Simulation summary

Compound; Symmetry; Case; Method; Volume [Å³/atom]; experimental value
Lu₂Ta₃ReRu₈OsSn₅; I4̄m2, #119; -; r2SCAN meta-GGA; 16.4; -
CaBe(CO₃)₂; C222₁, #20; -; r2SCAN meta-GGA; 13.2; -
Cu₃Si₃B₂; P1, #1; no spin; r2SCAN meta-GGA; 12.8; -
Sc₂WN₄; Pnma, #62; -; r2SCAN+rVV10; 12.9; -
Sc3Se5; C2/m; -; r2SCAN+rVV10; 23.8; -
VAu₄; I4/m, #87; -; r2SCAN meta-GGA; 17.0; -
Cs₂K₂PtC₂I₂; C2/m, #12; -; r2SCAN+rVV10; 36.5; -
HgMnGeO₄; Pnma, #62; -; r2SCAN+U+rVV10; 12.5; -
NaLaReTcO6; R3; -; r2SCAN meta-GGA; 12.0; -
AlPO₄ (aluminum orthophosphate); P4₂/m, #84; -; r2SCAN meta-GGA; 15.8; AlPO4 (P3121): volume = 12.89 Å³/atom (diffraction)
MnFe₂IrO₆; R3, #146; -; r2SCAN+U; 10.5; -
Ti₄Fe₄Rh₃Sn₄; P4̄3m, #215; -; r2SCAN meta-GGA; 15.8; -
Ti₃RuIr; I4mm, #107; -; r2SCAN meta-GGA; 14.9; -
Ag₂GaAlO₄; P3̄m1, #164; -; r2SCAN meta-GGA; 11.5; -
Ti2MnZnAl4; P4/mmm; -; DFT (PBEsol); 14.5; -
Mg₁₉Al₂V₆O₂₈; R3, #146; -; r2SCAN+U; 9.6; -
Cr₂Si; Immm, #71; -; r2SCAN meta-GGA; 12.0; -
TiIrF₅; Cmmm, #65; -; r2SCAN+U; 17.3; -
Cr₃Ni₃Pd; I4/mmm, #139; -; r2SCAN meta-GGA; 12.3; -
HfSi₆; Cmcm, #63; -; r2SCAN meta-GGA; 18.7; -
W2RuSi3; Pma2; -; r2SCAN meta-GGA; 13.5; -
Cs₃Mn₃InAsF₉; I4̄2m, #121; -; r2SCAN meta-GGA; 17.6; -
GaCrVO₄; Imma, #74; -; r2SCAN+U; 10.4; -
MnInO₂(BO₃); P1̄, #2; -; r2SCAN+U; 10.1; -